Computed values

[PBEsol] Cd2 Li2 N1 P1 (R3m, rhombohedral), shear strain of +4.5% between the [0001] and [11-20] directions: theoretical band gap = 0.00 eV
[GW (G₀W₀@PBE)] H1 I1 K1 Li1 (P4mm, tetragonal), biaxially strained by +3% in the (100) plane, cell otherwise fixed: theoretical band gap = 5.50 eV
[LDA] S5 Se1 Sn3 (P3m1, trigonal), (0001) plane strained biaxially by -0.75%: theoretical band gap = 0.68 eV
[PBE] Pb4 S1 Se1 Te2 (Pmm2, orthorhombic): theoretical band gap = 0.46 eV
[PBEsol] Al12 Cu1 Ru1 (Amm2, orthorhombic), under 5 GPa: theoretical band gap = 0.00 eV
[PBE+D3(BJ)] Hf1 Se10 Ti4 (P-3m1, trigonal), (0001) plane strained biaxially by -1.2%: theoretical band gap = 0.00 eV
[PBE] Al3 As2 Ga2 P3 (Cm, monoclinic), (100) plane strained biaxially by -1.5%: theoretical band gap = 1.31 eV
[r2SCAN+rVV10] C1 N2 Ta2 V1 (Amm2, orthorhombic): theoretical band gap = 0.00 eV
[PBE+D4] MgZn2O3 (P-3m1), at 3 GPa: theoretical band gap = 1.96 eV; vs experiment: MgZn2O3 (alloy, P63mc): band gap = 3.99 eV (film, optical transmission)
[PBE0+D3(BJ)] O6 Sr2 Ti1 Zr1 (Pmm2, orthorhombic): theoretical band gap = 4.93 eV
[PBE] zinc telluride (ZnTe), (001) plane strained biaxially by +1.5%: theoretical band gap = 0.97 eV; vs experiment: unstrained ZnTe (F-43m): band gap = 2.26 eV
[LDA (VWN)] hexagonal boron nitride, (0001) plane strained biaxially by +1%: theoretical band gap = 3.30 eV; vs experiment: unstrained BN (hexagonal, P63/mmc): band gap = 6.0 eV (direct)